First-principles data

BiTlF6 in R-3 / r2SCAN (remark: doubtful: it relaxed to a cell whose proportions differ from the given one's by over 8%) / volume 17.4 A^3/atom
BaHN in I4mm / PET-OMAD-S (machine-learned potential) / volume 17.0 A^3/atom
Al4P3Sb in Amm2, -1% uniaxial strain parallel to [100] / PET-OMat-S (machine-learned potential) / volume 22.9 A^3/atom
Ag2HgZrS2TeSe in P1 / PBEsol / volume 26.4 A^3/atom
Ba2ZrNbO6 in Fm-3m / PBEsol / volume 14.0 A^3/atom
NaN3 in I4/mcm / r2SCAN / volume 12.4 A^3/atom
InGa3As4 in R3m / PET-MAD-S 1.6 (machine-learned potential) / volume 24.2 A^3/atom
Ba4Zn2As3P in Cm / PBEsol / volume 29.0 A^3/atom
HgHfCl6 in R-3 / PBEsol / volume 25.0 A^3/atom
Ir2NiSi6 in P-3m1 / r2SCAN / volume 14.5 A^3/atom
Rb2H2S in I4/mmm / LDA / volume 21.0 A^3/atom
CsRbLiRhBr6 in P3m1, +3% biaxial strain in the (11-20) plane / PBEsol / volume 31.4 A^3/atom
FePtCu2 in P4mm / r2SCAN / volume 12.7 A^3/atom
Mn2CoSn in F-43m / PET-OMat-S (machine-learned potential) / volume 13.8 A^3/atom
OsSi4As4 in P1 / PET-OMAD-S (machine-learned potential) / volume 18.7 A^3/atom
PtS in P42/mmc, +2% uniaxial strain parallel to [100] / LDA / volume 18.1 A^3/atom; vs experiment: unstrained PtS (P42/mmc): volume = 18.36 Å³/atom (diffraction)
YLuZnIn in I-4m2 / BEEF-vdW / volume 24.4 A^3/atom
TiPtSSe3 in Pm, +1.5% equibiaxial strain in (100) / BEEF-vdW / volume 23.5 A^3/atom
Sr2Ag2Al in Immm / PBEsol / volume 26.2 A^3/atom
AgAlSe2 in R-3m / HSE06 / volume 23.3 A^3/atom; vs experiment: AgAlSe2 (I-42d): volume = 23.83 Å³/atom (diffraction)
H2HgNCl in Pmma / r2SCAN+D3(BJ) / volume 15.0 A^3/atom
MgCd2ZnO4 in P3m1 / PET-MAD-S 1.6 (machine-learned potential) / volume 13.9 A^3/atom
LaYBi2O4Se2 in Amm2 / MACE-MPA-0 (machine-learned potential) / volume 19.4 A^3/atom
TiW2Ru in Immm / r2SCAN / volume 15.2 A^3/atom